## Al1 Cu1 S2 (P-4m2), at 3 GPa
GGA-PBEsol results
remark: without LO-TO splitting
maximum zone-center phonon frequency (no LO-TO splitting): 465 cm⁻¹
experiment: Al1 Cu1 S2 (I-42d) at ambient pressure: highest zone-centre phonon 446 cm⁻¹ (single crystal, 300 K, Raman scattering)

## Cl4 K2 Te1 (I4/mmm)
r²SCAN results
reciprocal of the direction-averaged inverse hole effective mass: 2.838 m_e

## Co2 Fe1 Mg4 (I4/mmm), in the unit cell of FeCo2Al4
r²SCAN results
density of states within about 0.2 eV of the Fermi energy: 0.587 states/eV per atom
degree of spin polarisation around EF: -40.09 %
highest spin magnetic moment among all atomic sites: 2.492 μB

## ScInAl2N4 (P2/m)
PET-OMAD-S (machine-learned potential) results
K0: 219 GPa

## Al1 Cu1 Ga1 (I4mm)
MACE-MPA-0 (machine-learned potential) results
E_form: 0.0 eV per atom

## Hf4ZrRh (P4/mmm)
HSE results
remark: without LO-TO splitting
maximum zone-center phonon frequency (no LO-TO splitting): 163 cm⁻¹

## C1 N2 Nb3 (Ima2)
HSE results
density of states within about 0.4 eV of the Fermi energy: 0.190 states/eV per atom

## Al4 Ga1 P1 Sb4 (R3m), under biaxial strain of +3% in the (0001) plane
HSEsol results
calculated Eg: 0.6 eV

## H1 I2 Nd1 (P63/mmc), [11-20]–[0001] shear strain: +1.5%
HSE06+D3(BJ) results
net magnetic moment μ: 0.8 μB/atom

## BaPd3Ga2 (P6/mmm)
MACE-MPA-0 (machine-learned potential) results
E_form: -0.7 eV per atom

## As4 B5 N1 (Imm2)
optB86b-vdW results
electron effective mass: 0.36 m_e

## Fe2 Hf1 Mn2 P4 Zr1 (C222)
r²SCAN results
density of states within about 0.4 eV of the Fermi energy: 0.514 states/eV per atom
ω_max(Γ) of the simulation cell: 469.8 cm⁻¹
energy of mixing ΔE_mix (reference states: ZrMnFeP2 and HfMnFeP2, both in space group I-4m2): 0.710 meV per atom

## Ir1 Ti3 Zr2 (R-3m)
MS-PBEl results
density of states within about 0.2 eV of the Fermi energy: 1.149 states/eV per atom

## Bi1 La3 O12 Sc4 (P1), under biaxial strain of +2% in the (001) plane
CAM-B3LYP results
calculated smallest direct gap: 7.674 eV

## Pd2 Tl3 (P-3m1), -2.4% (10-10) biaxial strain, out-of-plane dimension fixed
r²SCAN results
density of states within about 0.2 eV of the Fermi energy: 0.265 states/eV per atom
energy relative to the unstrained structure: 15.22 meV per atom
⟨σ∥⟩ (tension positive): -4.973 GPa

## In1 Mn1 Pd2 (Fm-3m), +1.5% (001) biaxial strain, out-of-plane dimension fixed
LAK results
density of states within about 0.2 eV of the Fermi energy: 0.402 states/eV per atom
mean Fermi velocity ⟨vF⟩: 8.753 10⁵ m/s
degree of spin polarisation around EF: -16.31 %
highest spin magnetic moment among all atomic sites: 4.222 μB
experiment: unstrained In1 Mn1 Pd2 (cubic, Fm-3m): ordered moment 4.3 μB (for Mn, 4.2 K)

## Br1 Cs2 I4 O1 Ta1 (I4mm)
LDA results
electron effective mass: 0.84 m_e

## O6 Sb1 Sc1 Sr2 (C2/m)
r²SCAN results
E_form: -3.0 eV per atom

## Ag1 Ba1 Hf1 Na1 Se4 (I-4)
GGA-PBEsol results
reciprocal of the direction-averaged inverse hole effective mass: 0.620 m_e

## Pb1 S1 Se1 Sr1 (P4/mmm)
r2SCAN0 results
calculated Eg: 2.3 eV

## Ag1 Cu1 Hf1 Ni1 (Pmmm)
GGA-PBEsol results
remark: without LO-TO splitting
maximum zone-center phonon frequency (no LO-TO splitting): 215 cm⁻¹

## Au3 Mg1 (I4/mmm)
GGA-PBEsol results
density of states within about 0.2 eV of the Fermi energy: 0.299 states/eV per atom
mean Fermi velocity ⟨vF⟩: 11.19 10⁵ m/s
direction-averaged Drude plasma frequency: 7.779 eV
bare in-plane plasma frequency ωp,ab: 7.458 eV
intraband plasma energy for polarisation parallel to the c axis: 8.385 eV
orientationally averaged ρλ figure of merit: 9.548 10⁻¹⁶ Ω m²

## Mg2PbS3 (P-3m1), +2% biaxial strain in the (0001) plane, other dimensions held
HSE results
calculated Eg: 2.0 eV

## Ag2 Al1 Lu1 (Fm-3m)
r²SCAN results
bulk resistivity at room temperature: 20 μΩ·cm